DFT results

r2SCAN+rVV10 gives a (11-26)-oriented surface of Hg-Bi compound Hg5Bi2 (R-3m) (remark: perhaps lowered by a distortion) a surface energy per unit area of 0.42 J/m2.

LDA gives θ-copper dialuminide (I4/mcm) a shear modulus of 46 GPa and a Young's modulus of 121 GPa. In experiments on CuAl2 (I4/mcm), the shear modulus is 41.4 GPa (4.2 K, ultrasonic pulse-echo) and the Young's modulus is 105 GPa (body-centred tetragonal).

Boltzmann equation in PBEsol predicts that Cu1 Sb1 Se1 Te1 (Pnma) (temperature: 300) has a PBEsol-BTE ⟨κ_lat⟩ at 300 K of 0.91 W/m·K, a phonon thermal conductivity κ_ph in the direction where it is lowest, from the Boltzmann equation with the PBEsol functional at 300 K of 0.49 W/m·K, a κ_L,max/κ_L,min at 300 K from the PBEsol phonon BTE of 3.05, an average phonon linewidth-to-frequency ratio at 300 K from the Boltzmann transport equation with PBEsol of 4.57 % and a κ_C/(κ_P + κ_C) at T = 300 K (PBEsol phonon BTE) of 13.99 %.

r2SCAN gives Ta3GaC (tantalum gallium carbide) (Cmcm) an E_form of -0.56 eV/atom.

PBEsol gives a (102)-oriented surface of KTlS (potassium thallium sulfide) (Pnma) a surface energy per unit area of 0.23 J/m2.

r2SCAN gives PaTcGe (protactinium technetium germanide) (P-62m) a net magnetization of 0.00 Bohr magnetons per atom.

Boltzmann transport at a constant relaxation time (r2SCAN's bands fitted to HSE06's, with spin-orbit coupling) predicts that Cu2CdSiS4 (Pmc21) has a maximum n-type power factor at 600 K (τ = 10 fs) of 5.3 μW/(cm K²), a peak thermoelectric power factor (PF) for electrons along the most favorable axis at 600 K with a constant relaxation time of 10 fs of 6.8 μW/(cm K²), a p-type power factor maximised over carrier concentration at 600 K for a 10 fs scattering time of 24.9 μW/(cm K²), a (S²σ)_max for hole doping along the highest-PF axis (CRTA, τ = 10 fs, T = 600 K) of 50.9 μW/(cm K²), a hole conductivity effective mass at p = 10²¹ cm⁻³ and 600 K of 2.38 m₀ and a p-type Seebeck coefficient S (CRTA, p = 10²¹ cm⁻³, T = 600 K) of 145 uV/K.

r2SCAN predicts that a (201)-oriented surface of TaNiB2 (tantalum nickel boride) (Pnma) (NSP calculation) has a surface energy per unit area of 3.07 J/m2.